| Formula | Space group | System | Functional | Remark | Result | expt. |
|---|---|---|---|---|---|---|
| MgCu2WO6 | R3 | - | AM05 | - | largest local spin magnetic moment μ_spin 0.000 μ_B | - |
| BaCoSiO6 | P312 | - | hybrid DFT (HSE06) | not the ground state | theoretical band gap 0.9 eV | - |
| hcp cobalt metal | - | +1.5% shear deformation between [1-100] and [0001] | rMS-RPBEl | - | DOS near E_F (about ±0.2 eV) 0.837 states/eV per atom; ⟨v_F⟩ 3.520 10⁵ m/s; spin polarisation of the electronic states near the Fermi level -66.20 %; largest local spin magnetic moment μ_spin 1.720 μ_B; E(ε) − E(0) 0.707 meV/atom; shear component of the stress tensor 1.462 GPa | unstrained Co (P63/mmc): ordered moment 1.71 μB (powder, for Co) |
| SrMnCoP2 | I-4m2 | - | PET-OMat-S (machine-learned potential) | - | ΔH_f -0.9 eV per atom | - |
| YAsTe | P4/nmm, no. 129 | at a pressure of 3 GPa | hybrid DFT (HSE06) | - | softest optical mode frequency at q = 0 (negative if unstable) -128.8 cm^-1 | - |
| AuV | P4/mmm, no. 123 | - | DFT-PBEsol | - | DOS near E_F (about ±0.2 eV) 1.223 states/eV per atom; ⟨v_F⟩ 3.543 10⁵ m/s; modulus of rigidity (Hill average) 77.23 GPa; polycrystalline Young's modulus (Hill) 205.5 GPa; C11 319.0 GPa; C12 107.7 GPa | - |
| CuAu-ordered Ga0.5Al0.5N | - | at a pressure of 2.5 GPa | PBE0 | - | theoretical E_g^dir 4.996 eV | - |
| Ba2Au2Sn | Immm | +3% biaxial strain in the (100) plane | DFT (r2SCAN) | doubtful | E(ε) − E(0) 10.19 meV/atom | - |
| titanium(III) nitride | P-62m, no. 189 | in the TiO lattice | SCAN | - | theoretical band gap 0.0 eV | unstrained TiN (phase not stated): band gap 0 eV (metallic, no gap) |
| Bi2Ba3 | R-3, no. 148 | - | HISS+SOC | doubtful: the gap is so narrow that the bands may be crossed or inverted | theoretical E_g^dir 0.124 eV | - |
| VMn2O4 | C2/m, no. 12 | in the Zn2VO4 lattice | DFT-PBEsol | - | mean nearest-neighbour distance 1.902 Å | - |
| Zn4AuTa | P6/mmm, no. 191 | - | DFT-PBEsol | - | bulk modulus 138 GPa | - |
| AuNaI2 | P63/mmc, no. 194 | - | DFT-PBEsol | - | cell volume per atom 42 Å³ per atom | - |
| lithium metastannate | Cmmm, no. 65 | - | hybrid DFT (HSE06) | - | ρ 4.854 g/cm^3; mean nearest-neighbour distance 1.980 Å; cell length a 4.147 Å; b-axis length 9.514 Å; c 3.132 Å; average distance from the Sn site to its 6 nearest neighbors 2.067 Å | Li2SnO3 (β, C2/c): density 4.98 g/cm³ (single crystal, X-ray density, X-ray diffraction) |
| MoGe | P213, no. 198 | - | PET-OMat-S (machine-learned potential) | - | cell volume per atom 16 Å³ per atom | - |
| Al2CuAg | Pmm2, no. 25 | in the AgCuZn2 lattice | r²SCAN+rVV10 | - | DOS near E_F (about ±0.2 eV) 0.178 states/eV per atom; ⟨v_F⟩ 8.000 10⁵ m/s | - |
| CdMgSSe | R3m, no. 160 | under biaxial strain of -2.25% in the (0001) plane, other dimensions fixed | PET-OMAD-S (machine-learned potential) | - | E(ε) − E(0) 10.03 meV/atom; mean in-plane stress (negative in compression) -2.950 GPa | - |
| IrTiCa | P4/nmm, no. 129 | - | DFT-PBEsol | - | DOS near E_F (about ±0.2 eV) 1.215 states/eV per atom; modulus of rigidity (Hill average) 20.16 GPa; polycrystalline Young's modulus (Hill) 55.40 GPa; C11 116.7 GPa; C12 79.27 GPa; C13 59.62 GPa | - |
| TaK3SeTe3 | R3m, no. 160 | +2.4% uniaxial deformation along [1-100], cell otherwise fixed | DFT (r2SCAN) | - | theoretical band gap 1.6 eV | - |
| ZrNb4 | R-3m | - | BLYP | - | DOS near E_F (about ±0.2 eV) 1.650 states/eV per atom | - |
| W2V5Hf | I4/mmm, no. 139 | - | DFT-PBEsol | - | bulk modulus 208 GPa | - |
| Sn3SiGe4 | P-43m | - | r²SCAN+SOC | - | cell volume per atom 27 Å³ per atom | - |
| WZrN | P31m, no. 157 | - | MACE-MPA-0 (machine-learned potential) | without LO-TO splitting | highest Γ-point phonon frequency 418 cm^-1 | - |
| TiHfWO6 | P312, no. 149 | - | DFT (r2SCAN) | - | ΔH_f -2.9 eV per atom | - |